Computed values

With r2SCAN+rVV10, we obtain for Sc4As3Te in Cmmm a spectral width of the hyperbolic region of 0.00 eV, a CIELAB chroma of 2, a lightness index L* of 67, a colour coordinate a* of 0.00, a CIE b* of -2 and a lowest plasma energy E$_p$ over electric-field directions of 3.48 eV.
Calculations on Li13Mg3Pd5Ge5Te3 in R3m with r2SCAN+rVV10 yield a formation energy from the elements of -0.70 eV atom⁻¹.
Calculations on B-ditantalum pentoxide (spin-paired calculation) with r2SCAN+U yield a theoretical energy gap of 3.67 eV. When Ta2O5 (phase not stated) is measured, the band gap is 4.0 eV.
Calculations on Tm3O4F in C2/c with hybrid DFT (HSE06) (remark: 4f levels left out) yield a theoretical lowest direct bandgap of 5.72 eV.
With DFT (PBEsol), we obtain for TaNb$_5$InBi in Pmm2 a magnetization M of 0.00 μB per atom.
Calculations on Y$_5$Ga$_2$Pb$_{13}$ in Pm (spin-paired calculation) with DFT (r2SCAN) yield a mass density of 9.89 g/cm3, an E$_{coh}$ of 3.52 eV atom⁻¹ and a density of states at the Fermi level of 0.542 per eV per atom.
Calculations on CsY$_2$Ag$_3$Te$_5$ in Cmcm with DFT (r2SCAN) yield a magnetization M of 0.00 μB per atom.
Calculations on Al$_3$Zr$_7$N$_{11}$ in P31m with DFT (r2SCAN) yield a mean atomic volume of 12.1 Å³/atom.
Calculations on Cs2MgCdAu2Te4 in C222 with r2SCANh, of the electrons alone, at long wavelengths yield a birefringence δ of 0.262 and an index of refraction (n) of 2.272.
Calculations on CaIn$_2$Se$_4$ in Cccm with r2SCAN+rVV10 yield a lattice thermal conductivity along the most conductive direction at 300 K (BTE, r2SCAN) of 1.95 W/m·K.
Calculations on Ti5WO13 in P-1 with hybrid DFT (HSE06) yield a low-frequency dielectric constant of 98.0.
Calculations on Lu$_3$AlO$_6$ in Ia$\bar{3}$ with DFT (r2SCAN) yield a formation energy from the elements of -3.60 eV atom⁻¹.
Calculations on TiHg$_2$ in P$\bar{3}$m1 with optB86b-vdW yield a mean atomic volume of 19.5 Å³/atom.
Calculations on MgPdCl4 in P-1 with r2SCAN with the gap of HSE06, with independent particles yield a 193 nm k value of the film of 0.78 and a film RI at 193 nm of 1.86.
With r2SCAN+D4, we obtain for GeTe in Pnma a mean atomic volume of 28.7 Å³/atom. In the lab, GeTe (Fm-3m) shows a volume of 27.16 Å³/atom (diffraction).
Calculations on zinc hexafluorostannate in R$\bar{3}$ with hybrid DFT (HSE06) yield a density of states effective mass for electrons m$_{de}$ with the HSE06 hybrid functional of 0.54 m₀, a N$_v$*K* (electrons, HSE06) of 1, a HSE06 electron effective mass along the lightest direction of 0.51 m₀, a m$_e$* (HSE06, heaviest direction) of 0.57 m₀, an assured electron Fermi-surface complexity factor N$_v$*K* at the HSE06 level of 1 and an assured DOS mass m$_d$* for electrons from HSE06 of 0.54 m₀.